Computed values

Within r2SCAN, SnSiGe2 in Pm (under uniaxial strain of +2% in the [010] direction) is found to have a lattice constant a of 7.119 Å, a lattice constant b of 4.215 Å, a lattice constant c of 7.133 Å, a density of 4.795 g/cm³, a mean distance to the nearest neighbour of 2.461 Å and a shortest distance from Si to its first shell of neighbours of 2.394 Å.
Li2GeSe2Te in Imm2 (+3% biaxial strain parallel to (001)) was studied in r2SCAN, where its lattice constant a equals 4.251 Å, its lattice constant b equals 12.66 Å, its lattice constant c equals 5.900 Å, its density equals 3.893 g/cm³, its mean distance to the nearest neighbour equals 2.458 Å and its shortest distance from Te to its first shell of neighbours equals 2.692 Å.
Within r2SCAN, ScRhAu2 in P4/mmm is found to have a lattice constant a of 3.958 Å, a lattice constant c of 4.222 Å, a density of 13.60 g/cm³ and a mean distance to the nearest neighbour of 2.799 Å.
Within r2SCAN, BiTaLi2O6 in R3 is found to have a lattice constant a of 5.212 Å, a lattice constant c of 14.01 Å, a density of 7.555 g/cm³, a mean distance to the nearest neighbour of 1.971 Å, a shortest distance from Ta to its first shell of neighbours of 1.941 Å and a longest distance from Ta to its first shell of neighbours of 2.035 Å.
Within PBEsol, Al2CuTi3 in Pm is found to have a lattice constant a of 4.683 Å, a lattice constant b of 2.907 Å, a lattice constant c of 6.798 Å, a density of 4.723 g/cm³, a mean distance to the nearest neighbour of 2.659 Å and a β of the conventional cell of 97.22 °.
Within HSE06, Na2BaO2 in P-3m1 is found to have a lattice constant a of 3.911 Å, a lattice constant c of 6.354 Å, a density of 4.248 g/cm³ and a mean distance to the nearest neighbour of 2.458 Å.
Within r2SCAN+rVV10, BP in P63/mmc is found to have a lattice constant a of 3.202 Å, a lattice constant c of 7.935 Å, a density of 1.969 g/cm³, a mean distance to the nearest neighbour of 1.849 Å and a mean distance from P to its 3 nearest neighbours of 1.849 Å. Experiment gives BP (sphalerite, F-43m) a density of 2.97 g/cm³ (theoretical (X-ray) density).
Within HSE06, Cd2MgS2Se in Imm2 (at 2 GPa) is found to have a lattice constant a of 4.130 Å, a lattice constant b of 4.141 Å, a lattice constant c of 17.43 Å, a density of 4.370 g/cm³, a mean distance to the nearest neighbour of 2.498 Å and a shortest distance from Cd to its first shell of neighbours of 2.523 Å.
Within r2SCAN+D3(BJ), MgTe in R-3m (+1% biaxial strain parallel to (0001)) is found to have a lattice constant a of 4.664 Å, a lattice constant c of 21.20 Å, a density of 3.789 g/cm³, a mean distance to the nearest neighbour of 2.796 Å, a shortest distance from Mg to its first shell of neighbours of 2.796 Å and a longest distance from Mg to its first shell of neighbours of 2.877 Å. As measured, unstrained MgTe (phase not stated) has a density of 3.86 g/cm³.
Within r2SCAN, Zn2MgBeTe4 in P-42m is found to have a lattice constant a of 6.124 Å, a lattice constant c of 6.026 Å, a density of 4.956 g/cm³ and a mean distance to the nearest neighbour of 2.568 Å.
IrNb in Cmcm was studied in PBEsol, where its lattice constant a equals 2.873 Å, its lattice constant b equals 10.02 Å, its lattice constant c equals 4.461 Å, its density equals 14.76 g/cm³ and its mean distance to the nearest neighbour equals 2.597 Å. Measurements on IrNb (L1_0, P4/mmm) find a density of 15.2 g/cm³.
Within HSE06, In4ZnCdO8 in R3m (-0.8% biaxial strain parallel to (0001)) is found to have a lattice constant a of 6.396 Å, a lattice constant c of 15.56 Å, a density of 6.914 g/cm³, a mean distance to the nearest neighbour of 2.110 Å, a shortest distance from In to its first shell of neighbours of 2.087 Å and a longest distance from In to its first shell of neighbours of 2.207 Å.
Within r2SCAN, CuZr2As4 in P-4m2 (+1.5% biaxial strain parallel to (001)) is found to have a lattice constant a of 3.822 Å, a lattice constant c of 8.962 Å, a density of 6.923 g/cm³, a mean distance to the nearest neighbour of 2.607 Å, a shortest distance from Cu to its first shell of neighbours of 2.384 Å and a longest distance from Cu to its first shell of neighbours of 2.384 Å.
Within PBEsol, ZrRuAl in P-62m is found to have a lattice constant a of 7.250 Å, a lattice constant c of 3.294 Å, a density of 7.287 g/cm³ and a mean distance to the nearest neighbour of 2.649 Å.
B2PAs in P-4m2 was studied in r2SCAN, where its lattice constant a equals 3.293 Å, its lattice constant c equals 4.662 Å, its density equals 4.188 g/cm³, its mean distance to the nearest neighbour equals 2.001 Å, its shortest distance from B to its first shell of neighbours equals 1.984 Å and its longest distance from B to its first shell of neighbours equals 2.051 Å.
Within r2SCAN, Hg3LaSi in Fmm2 is found to have a lattice constant a of 6.381 Å, a lattice constant b of 6.410 Å, a lattice constant c of 11.57 Å, a density of 10.79 g/cm³, a mean distance to the nearest neighbour of 2.769 Å and a mean distance from Hg to its 4 nearest neighbours of 2.790 Å.
ZnSrO2 in R-3m (-2.4% biaxial strain parallel to (0001)) was studied in HSE06, where its lattice constant a equals 3.736 Å, its lattice constant c equals 18.22 Å, its density equals 4.184 g/cm³, its mean distance to the nearest neighbour equals 1.942 Å, its shortest distance from Zn to its first shell of neighbours equals 1.752 Å and its longest distance from Zn to its first shell of neighbours equals 1.752 Å.
HfSi2C3 in P3m1 was studied in r2SCAN, where its lattice constant a equals 3.226 Å, its lattice constant c equals 16.15 Å, its density equals 6.177 g/cm³ and its mean distance to the nearest neighbour equals 1.946 Å.
Ti3MoNi2 in P4/mmm was studied in r2SCAN, where its lattice constant a equals 3.109 Å, its lattice constant c equals 8.791 Å, its density equals 6.977 g/cm³, its mean distance to the nearest neighbour equals 2.621 Å and its mean distance from Ni to its 14 nearest neighbours equals 2.803 Å.
Within r2SCAN, L12 Ir3Hf is found to have a lattice constant a of 3.942 Å, a density of 20.47 g/cm³ and a mean distance to the nearest neighbour of 2.787 Å. Experimentally, it has a = 3.933 Å.
Zn3Pt2Y in Cmmm was studied in r2SCAN, where its lattice constant a equals 5.266 Å, its lattice constant b equals 9.110 Å, its lattice constant c equals 4.254 Å, its density equals 10.99 g/cm³, its mean distance to the nearest neighbour equals 2.684 Å and its mean distance from Y to its 6 nearest neighbours equals 3.039 Å.
Within r2SCAN, In2Bi2S5O in P1 (-2.25% biaxial strain parallel to (010)) is found to have a lattice constant a of 6.321 Å, a lattice constant b of 6.791 Å, a lattice constant c of 6.708 Å, a density of 5.945 g/cm³, a mean distance to the nearest neighbour of 2.374 Å and a shortest distance from O to its first shell of neighbours of 2.116 Å.
Within r2SCAN, MoAs in P-6m2 is found to have a lattice constant a of 3.351 Å, a lattice constant c of 3.327 Å, a density of 8.772 g/cm³, a mean distance to the nearest neighbour of 2.551 Å and a mean distance from As to its 6 nearest neighbours of 2.551 Å.
Within r2SCAN, InTl2RbBr4 in P2/m is found to have a lattice constant a of 8.238 Å, a lattice constant b of 4.761 Å, a lattice constant c of 8.240 Å, a density of 5.060 g/cm³, a mean distance to the nearest neighbour of 3.350 Å and a β of the conventional cell of 109.5 °.